DFT results

| Crystal | Symmetry | System | Theory | Result | experiment |
|---|---|---|---|---|---|
| monoclinic Rb<sub>3</sub>VO<sub>4</sub> | #9 | - | hybrid DFT (HSE06) | calculated E<sub>g</sub>^dir 5.63 eV | - |
| tetragonal ScHfIr<sub>8</sub> | #83 | - | DFT (r2SCAN) | shear elastic modulus 156 GPa; Young's modulus (Y) 394 GPa | - |
| orthorhombic ScFe<sub>4</sub>Si<sub>2</sub> | #58 | - | DFT (PBE) | net spin moment 0.00 μ_B/atom | - |
| trigonal Li<sub>2</sub>BaW<sub>2</sub>O<sub>8</sub> | #150 | - | DFT (r2SCAN) | net spin moment 0.00 μ_B/atom | - |
| rhombohedral KN<sub>3</sub> | #166 | - | DFT (r2SCAN) | ρ 2.02 g cm⁻³; cohesive energy 3.94 eV/atom | KN3 (I4/mcm): density 2.04 g/cm³ (293 K) |
| NaReO3 | P-1 | - | DFT (r2SCAN) | shear elastic modulus 33 GPa; Young's modulus (Y) 88 GPa | - |
| tetragonal Ni<sub>2</sub>Be<sub>2</sub>Cd | #139 | - | DFT (r2SCAN) | formation energy per atom 0.10 eV/atom | - |
| Cd3FeSe4 | P-4m2 | - | DFT (r2SCAN) | net spin moment 0.00 μ_B/atom | - |
| orthorhombic Pb<sub>3</sub>EuS<sub>4</sub> | #65 | - | r2SCAN+rVV10 | average volume per atom 26.1 A^3/atom | - |
| hexagonal VNiP | #189 | non-spin-polarized | DFT (r2SCAN) | formation energy per atom -0.79 eV/atom | - |
| monoclinic RbCa<sub>2</sub>InBr<sub>6</sub> | #11 | - | hybrid DFT (HSE06) | calculated VBM–CBM gap 4.36 eV | - |
| tetragonal Gd<sub>2</sub>MgCu<sub>2</sub> | #127 | - | DFT (r2SCAN) | compression modulus 62 GPa | - |
| KScCl2F2 | P4/mmm | - | G0W0@r2SCAN | G0W0-corrected r2SCAN minimum direct band gap 8.57 eV; lowest direct bandgap relative to the fundamental bandgap (one-shot GW from r2SCAN) 0.02 eV | - |
| trigonal KVMoCl<sub>6</sub> | #143 | - | r2SCAN+rVV10 | net spin moment 0.00 μ_B/atom | - |
| trigonal GeAs<sub>4</sub>Te<sub>7</sub> | #156 | - | rev-vdW-DF2 | net spin moment 0.00 μ_B/atom | - |
| hexagonal Ti<sub>2</sub>Al | #194 | - | DFT (r2SCAN) | net spin moment 0.00 μ_B/atom | - |
| orthorhombic Rb<sub>2</sub>LiVO<sub>4</sub> | #70 | - | DFT (r2SCAN) | average volume per atom 17.8 A^3/atom | Rb2LiVO4 (Cmc21): volume 17.05 Å³/atom (diffraction) |
| cubic K<sub>11</sub>Sb<sub>4</sub> | #221 | - | DFT (r2SCAN) | formation energy per atom -0.52 eV/atom | - |
| Li2Mn3Te2O12 | R-3 | - | DFT (r2SCAN) | formation energy per atom -1.74 eV/atom | - |
| rhombohedral Lu<sub>2</sub>Mo<sub>3</sub>O<sub>12</sub> | #155 | - | DFT (PBE) | formation energy per atom -2.54 eV/atom | - |
| cubic Mn<sub>3</sub>CoN | #221 | - | DFT (r2SCAN) | average volume per atom 12.1 A^3/atom | - |
| tetragonal Sr<sub>2</sub>Fe<sub>2</sub>O<sub>5</sub> | #123 | - | DFT (r2SCAN) | largest site-resolved magnetic moment 3.68 μ_B; saturation magnetisation μ_0M_s 0.00 T; energy gain of the FM state over the most stable alternative spin configuration -74.1 meV per magnetic atom | Sr2Fe2O5 (Pnma): ordered moment 4.5 μB (for Fe, 77 K) |
| triclinic LiHgBO<sub>3</sub> | #2 | - | DFT (PBEsol) | average volume per atom 12.3 A^3/atom | - |
| MoOs5Si4 | P4/mmm | temperature: 1200 | PET-MAD, by classical dynamics at 300 K | coefficient of linear thermal expansion (CLTE) at 300 K from MD simulations using a universal machine-learning potential 8.6 ppm/°C | - |
| orthorhombic CrReB | #36 | - | DFT (r2SCAN) | ρ 13.23 g cm⁻³; cohesive energy 6.02 eV/atom; DOS at E<sub>F</sub> 0.651 per eV per atom | - |
| monoclinic Sr<sub>2</sub>CdUO<sub>6</sub> | #14 | - | DFT (r2SCAN) | formation energy per atom -2.97 eV/atom | - |
| HfMnP | Pnma | - | DFT (PBE) | largest site-resolved magnetic moment 1.89 μ_B; saturation magnetisation μ_0M_s 0.52 T; absolute spin polarisation at the Fermi level 14 %; energy gain of the FM state over the most stable alternative spin configuration 26 meV per magnetic atom | saturation moment per atom 0.6667 μB (orthorhombic TiNiSi-type, 2 K, magnetometry) |
| monoclinic AlI<sub>3</sub> | #12 | - | r2SCAN+D4 | net spin moment 0.00 μ_B/atom | - |
| orthorhombic LiNiF<sub>3</sub> | #62 | - | DFT (LDA) | largest site-resolved magnetic moment 1.49 μ_B; saturation magnetisation μ_0M_s 0.00 T; energy gain of the FM state over the most stable alternative spin configuration -82 meV per magnetic atom | - |
| trigonal Ba<sub>2</sub>IrVS<sub>6</sub> | #164 | - | hybrid DFT (HSE06) | calculated VBM–CBM gap 0.68 eV | - |
| monoclinic Ca<sub>4</sub>P<sub>2</sub>Te | #12 | - | hybrid DFT (HSE06) | calculated E<sub>g</sub>^dir 2.02 eV; ρ 2.47 g cm⁻³; ΔE vs. competing phases 42 meV per atom | - |
| hexagonal CaY<sub>2</sub>Al<sub>3</sub>Si<sub>3</sub> | #189 | - | DFT (r2SCAN) | ρ 3.42 g cm⁻³; ΔE vs. competing phases 16 meV per atom; cohesive energy 4.48 eV/atom; DOS at E<sub>F</sub> 0.26 per eV per atom | - |